Crystal & Symmetry & Theory & Result & measured \\
\hline
NaLiCu2O4 & P-1 & DFT-r2SCAN & electronic contribution to the dielectric constant 5.63; frequency of the lowest-lying optical mode 130 cm^-1; highest phonon frequency at Γ with the non-analytical term correction 726 cm^-1; frequency ω for in-phase motion of lithium and its periodic copies 261 cm^-1 & - \\
CNO3Ta & P21 & DFT-r2SCAN & electronic contribution to the dielectric constant 3.67 & - \\
As2Be2Ca & P-3m1 & HSE06+D3 & electronic contribution to the dielectric constant 8.95; frequency of the softest optical mode at the Brillouin-zone center 92 cm^-1; highest phonon frequency at Γ with the non-analytical term correction 527 cm^-1 & - \\
IrBrCl2 & C2/m & DFT-r2SCAN & electronic contribution to the dielectric constant 4.93 & - \\
BeLiP & P4/nmm & DFT-r2SCAN & electronic contribution to the dielectric constant 7.49; frequency of the lowest-lying optical mode 206 cm^-1; highest phonon frequency at Γ with the non-analytical term correction 638 cm^-1; frequency ω for in-phase motion of lithium and its periodic copies 285 cm^-1 & - \\
Al2Te5 & C2/m & DFT-r2SCAN & electronic contribution to the dielectric constant 10.02 & - \\
Cl8Li3NaZn2 & R-3m & DFT-r2SCAN & electronic contribution to the dielectric constant 2.90 & - \\
C4N4NiPb & P2/c & DFT-r2SCAN & electronic contribution to the dielectric constant 3.57 & - \\
Li2O13Si6 & C2 & DFT-r2SCAN & electronic contribution to the dielectric constant 2.23 & - \\
Li2ThN2 & P-3m1 & DFT-r2SCAN & electronic contribution to the dielectric constant 6.21; frequency of the softest optical mode at the Brillouin-zone center 217 cm^-1; highest phonon frequency at Γ with the non-analytical term correction 669 cm^-1 & - \\
Ga3NbO14Ra3Si2 & P321 & DFT-r2SCAN & electronic contribution to the dielectric constant 3.40; frequency of the softest optical mode at the Brillouin-zone center 69 cm^-1; highest phonon frequency at Γ with the non-analytical term correction 1026 cm^-1; mean wavenumber of the polar vibrational modes 141 cm^-1 & - \\
Ba2PdTe & R-3m & DFT-r2SCAN & electronic contribution to the dielectric constant 8.48 & - \\
calcite CaCO3 & R-3c & DFT-HSE06 & electronic contribution to the dielectric constant 2.52; frequency of the softest optical mode at the Brillouin-zone center 114 cm^-1; highest phonon frequency at Γ with the non-analytical term correction 1604 cm^-1 & electronic permittivity = 2.63 (in the basal plane, infrared reflectance) \\
AlF6LiRb2 & R-3m & DFT-r2SCAN & electronic contribution to the dielectric constant 2.05; frequency of the softest optical mode at the Brillouin-zone center 63 cm^-1; highest phonon frequency at Γ with the non-analytical term correction 664 cm^-1; mean wavenumber of the polar vibrational modes 113 cm^-1 & - \\
Ga5Na3S6 & C2/m & DFT-r2SCAN & electronic contribution to the dielectric constant 5.43; frequency of the softest optical mode at the Brillouin-zone center -44 cm^-1; highest phonon frequency at Γ with the non-analytical term correction 364 cm^-1 & - \\
smithsonite (ZnCO3) & R-3c & DFT-HSE06 & electronic contribution to the dielectric constant 3.08; frequency of the softest optical mode at the Brillouin-zone center 150 cm^-1; highest phonon frequency at Γ with the non-analytical term correction 1623 cm^-1 & - \\
Br2Li5N & Immm & DFT-r2SCAN & electronic contribution to the dielectric constant 3.45; frequency of the lowest-lying optical mode 81 cm^-1; highest phonon frequency at Γ with the non-analytical term correction 684 cm^-1; frequency ω for in-phase motion of lithium and its periodic copies 377 cm^-1 & - \\
F6Mg2NaRb & I4mm & DFT-PBEsol & electronic contribution to the dielectric constant 2.10; frequency of the softest optical mode at the Brillouin-zone center -53 cm^-1; highest phonon frequency at Γ with the non-analytical term correction 548 cm^-1 & - \\
Ca2SbI & R-3m & DFT-r2SCAN & electronic contribution to the dielectric constant 6.12 & - \\
KCaIrH6 & F-43m & DFT-r2SCAN & electronic contribution to the dielectric constant 3.48; frequency of the softest optical mode at the Brillouin-zone center 128 cm^-1; highest phonon frequency at Γ with the non-analytical term correction 2052 cm^-1; mean wavenumber of the polar vibrational modes 133 cm^-1 & - \\
S11Ta2Tl4 & P-1 & DFT-r2SCAN & electronic contribution to the dielectric constant 6.78 & - \\
B2Li3O6Sc & P1 & DFT-r2SCAN & electronic contribution to the dielectric constant 3.01; frequency of the lowest-lying optical mode 95 cm^-1; highest phonon frequency at Γ with the non-analytical term correction 1406 cm^-1; 1/ε_∞ − 1/ε_0 0.259 & - \\
SiO2 & I-4m2 & DFT-r2SCAN & electronic contribution to the dielectric constant 2.09 & SiO2 (α-quartz, P3121): electronic permittivity = 2.4 \\
AsF6Na & R-3 & DFT-r2SCAN & electronic contribution to the dielectric constant 1.90 & - \\
C3Li2N6Zr & R-3c & DFT-r2SCAN & electronic contribution to the dielectric constant 4.49 & - \\
c-Na3S4Sb & - & DFT-PBEsol & electronic contribution to the dielectric constant 5.08; frequency of the softest optical mode at the Brillouin-zone center 61 cm^-1; highest phonon frequency at Γ with the non-analytical term correction 384 cm^-1; frequency ω for in-phase motion of sodium and its periodic copies 131 cm^-1 & - \\
BLiTe2 & I-42d & DFT-r2SCAN & electronic contribution to the dielectric constant 7.24 & - \\
rhombohedral IKO3 & R3m & DFT-HSE06 & electronic contribution to the dielectric constant 3.03; frequency of the softest optical mode at the Brillouin-zone center 80 cm^-1; highest phonon frequency at Γ with the non-analytical term correction 839 cm^-1 & - \\
As2CaO6 & P-31m & DFT-r2SCAN & electronic contribution to the dielectric constant 3.35; frequency of the softest optical mode at the Brillouin-zone center 193 cm^-1; highest phonon frequency at Γ with the non-analytical term correction 786 cm^-1; mean wavenumber of the polar vibrational modes 285 cm^-1 & - \\
Ba2GeS4 & Pnma & DFT-r2SCAN & electronic contribution to the dielectric constant 4.94 & - \\
ordered Cs0.5K1.5Se & Pn-3m & DFT-r2SCAN & electronic contribution to the dielectric constant 3.18 & - \\
Bi2ClO4Y & P4/mmm & DFT-r2SCAN & electronic contribution to the dielectric constant 5.14 & - \\